K2VNbO6 [Fm-3m, No. 225] | WC | computed smallest direct gap: 0.569 eV
MoVS4, 2D sheet | DFT (PBE) | work function: 5.33 eV
TiRuTe [F-43m, No. 216] | GW (G₀W₀@PBE) | computed band gap: 1.14 eV
SiO2 [I4/mmm, No. 139], +1% isotropic strain within the (001) plane | DFT (PBE) | volume: 18.3 Å³/atom; vs experiment: unstrained SiO2 (P3221): volume 12.57 Å³/atom (diffraction)
Cd3SeTe2 [I-4m2, No. 119] | HSE06 hybrid DFT | computed smallest direct gap: 1.212 eV
Mg2ZnO3 [P-6m2, No. 187], under uniaxial strain of +1.2% in the [1-100] direction | DFT (PBEsol) | computed smallest direct gap: 2.420 eV
MnBi [P63/mmc, No. 194], at 3 GPa | revTPSS | net moment: 1.71 μB/atom; vs experiment: MnBi (NiAs type, P63/mmc) at ambient pressure: saturation moment per atom 1.98 μB (annealed above 200 C)
NbW3O8 [Cm] | r2SCAN meta-GGA | volume: 12.4 Å³/atom
Ti3V2CN4 [R-3m], +1.2% uniaxial strain along [11-20] | DFT (PBEsol) | density of states within about 0.2 eV of the Fermi level: 0.477 states/eV per atom
Hg4Cr2As3I3 [Pm, No. 6], +1.5% isotropic strain within the (100) plane | DFT-LDA | net moment: 0.65 μB/atom
ordered In0.5Al0.25Ga0.25N [P3m1, No. 156], under uniaxial strain of -0.8% in the [11-20] direction | DFT (PBEsol) | mean electron mass: 0.10 m_e
Cs2InYBr6 [Fm-3m, No. 225], lattice parameters set to Cs2NaYBr6 values | DFT (PBE) | computed smallest direct gap: 2.205 eV
ScAl3O6 [Cm, No. 8], -0.5% isotropic strain within the (100) plane | rigid-ion Morse (force field) | energy relative to the unstrained cell: 0.143 meV/atom | mean in-plane stress, positive in tension: -0.510 GPa
Pb2TiNbO6 [P4/mmm], at 5 GPa | DFT (PBE) | volume: 12.7 Å³/atom
ScBN2 [Pna21] | HSE06 hybrid DFT | computed band gap: 3.05 eV
Co4Hf4Si7 [I4/mmm], -1% biaxial strain in the (001) plane | DFT (PBE) | density of states within about 0.4 eV of the Fermi level: 0.466 states/eV per atom | energy relative to the unstrained cell: 4.007 meV/atom | mean in-plane stress, positive in tension: -4.528 GPa